First-principles data

As measured, Cu1 S1 (covellite, P63/mmc) has a formation enthalpy of -54.6 kJ/mol (298.15 K). PBEsol predicts that Cu1 S1 (space group C2/c) has a formation energy of -0.18 eV/atom. PBE+D3(BJ) predicts that ordered W0.5Mo0.5S0.75Te1.25 (space group Pm) (+0.75% axial strain in the [100] direction) has a hole mass (harmonic mean over directions) of 2.049 m_e, an energy relative to the unstrained cell of 0.520 meV/atom and a uniaxial stress, positive in tension of 1.133 GPa. PBE gives La1 Na1 O4 V1 (space group I4mm) (applied [001]–[100] shear of +1.8%) a calculated band gap of 0.00 eV. PBE gives Cu (space group Fm-3m) a density of states within about 0.2 eV of the Fermi level of 0.306 states/eV per atom and a mean Fermi velocity of 10.77 10⁵ m/s. In experiments on Pb2SO5 (C2/m), the formation enthalpy is -1182 kJ/mol (lanarkite, 298 K). PBEsol predicts that lanarkite (Pb2SO5) has a formation energy of -1.48 eV/atom. LDA predicts that Bi1 Sb3 Te6 (space group R3m) (biaxial ε_∥ = +0.5%, (0001) plane) has a volume of 31.6 Å³/atom. PBE+D3 predicts that Ga2 Se1 Te2 (space group R-3m) has a density of states within about 0.2 eV of the Fermi level of 0.388 states/eV per atom. PBEsol predicts that orthorhombic WP (biaxial ε_∥ = +2.25%, (001) plane) has a density of states within about 0.2 eV of the Fermi level of 0.457 states/eV per atom. PBE+U predicts that Mn2 O1 Se1 (space group R-3m) has a density of states within about 0.2 eV of the Fermi level of 0.173 states/eV per atom, a mean Fermi velocity of 4.279 10⁵ m/s, a spin polarisation near the Fermi level of 2.53 % and a largest spin moment on one atom of 4.538 μB. In experiments on InAs (P63mc), the highest zone-centre phonon is 217.2 cm⁻¹ (nanostructure, 78 K, Raman scattering). rSCAN gives wurtzite InAs (space group P63mc) (remark: without LO-TO splitting) a highest zone-center phonon of 212 cm-1. PBEsol predicts that gamma-TiCu (biaxial ε_∥ = +0.75%, (110) plane) has a strain normal to the (110) plane of -0.566 %. PET-MAD-S 1.6 (machine-learned potential) predicts that Ca3F2Br4 (space group I4/mmm) has an elastic constant C44 of 1.09 GPa.